Calculated properties

Compound  Symmetry  System  Method  Calculated bandgap [eV]  measured
ScGaAl$_2$N$_4$  P4mm  -  GW (G0W0@PBE)  1.91  -
YZn  Pm-3m  on the lattice of YCd  DFT-PBEsol  0.00  unstrained YZn (Pm-3m): band gap 0 eV (a metal, no gap)
tetragonal BaO$_2$  -  -  PBE+D3(BJ)  2.19  -
ordered Sc$_{0.5}$Ga$_{0.5}$N  P$\bar{4}$m2  -  WC  1.86  -
ordered K$_{0.5}$Na$_{0.5}$H  P4/mmm  -  DFT-PBEsol  2.32  -
dhcp Ag  -  under biaxial strain of -4.5% in the (0001) plane, other dimensions fixed  DFT-r2SCAN  0.00  unstrained Ag (phase not stated): band gap 0 eV (a metal, no gap)
rock-salt SrS  -  under 2 GPa pressure  DFT-PBE  2.36  SrS (Fm-3m) at ambient pressure: band gap 4.1 eV (298 K)
ordered Ga$_{0.5}$Al$_{0.5}$N  P4/mmm  -2.4% biaxial strain parallel to (001)  DFT-PBEsol  1.06  -
BaSb2O6  P-31m  on the lattice of SrSb2O6  PBE0@PBE  5.59  -
rock-salt PbSe  -  -3% axial strain along [001] at fixed cross-section  GW (G0W0@PBE)  0.45  unstrained PbSe (halite, Fm-3m): band gap 0.26 eV (298 K)
GaBNP  P3m1  keeping the InBNP lattice  optB88-vdW  0.00  -
zinc-blende CdTe  -  [001] axis strained uniaxially by -1.5%  PBE0@PBE  2.12  unstrained CdTe (F-43m): band gap 1.45 eV (298 K)
ordered Mg$_{0.5}$Zn$_{0.5}$O  R$\bar{3}$m  under biaxial strain of +4.5% in the (0001) plane, other dimensions fixed  HSE06@PBE  3.79  Mg0.5Zn0.5O (alloy): band gap 4.5 eV (film, metastable solid solution)
zinc-blende GaP  F-43m  -  RPBE+SOC  1.47  band gap 2.25 eV (p-type)
MoP  P-6m2  at 2 GPa  AM05  0.00  MoP (P-6m2) at ambient pressure: band gap 0 eV (a metal, no gap)
BaFBr  P4/nmm  keeping the BaFCl lattice  DFT-PBE  4.74  unstrained BaFBr (P4/nmm): band gap 8.3 eV (excitation spectrum threshold)